zinc-blende ZnS, biaxially strained by +0.5% in the (111) plane | DFT (LDA) | volume: 18.6 Å³ per atom [experimental value: unstrained ZnS (F-43m): volume = 19.09 Å³/atom (diffraction)]
SiSn (Fm-3m) | WC | volume: 21.8 Å³ per atom
CuAu-ordered GaInSb2, pressurized to 1.5 GPa | MACE-MPA-0 (machine-learned potential) | volume: 31.8 Å³ per atom
Hf2ZrTiO8 (P2/m, No. 10), ε_[001] = +1%, uniaxial | SevenNet-0+D3(BJ) (machine-learned potential) | volume: 12.2 Å³ per atom
Hf3P2S3 (P-62m), -3% biaxial strain in the (0001) plane | DFT-PBE | volume: 18.6 Å³ per atom
BiVSe4 (P-6m2, No. 187), biaxially strained by +1% in the (0001) plane | PBE+D3(BJ) | volume: 23.2 Å³ per atom
Cd2SSe (Cm), Cm order with 44% unlike pairs | DFT-PBEsol | volume: 26.3 Å³ per atom
NbMoN2 (P-6m2), at 10 GPa | DFT-PBEsol | volume: 9.9 Å³ per atom
TlAlAs2 (P4/mmm, No. 123), pressurized to 4.5 GPa | DFT-PBEsol | volume: 19.8 Å³ per atom
Al3Te2S (P-3m1, No. 164) | DFT-PBEsol | volume: 21.6 Å³ per atom
SnCuO2 (P4/nmm, No. 129) | DFT (LDA) | volume: 13.4 Å³ per atom
TiS (P6_3/mmc, No. 194), ε_[11-20] = +1.5%, uniaxial | DFT-PBE | volume: 15.0 Å³ per atom [experimental value: unstrained TiS (P63/mmc): volume = 15.18 Å³/atom (diffraction)]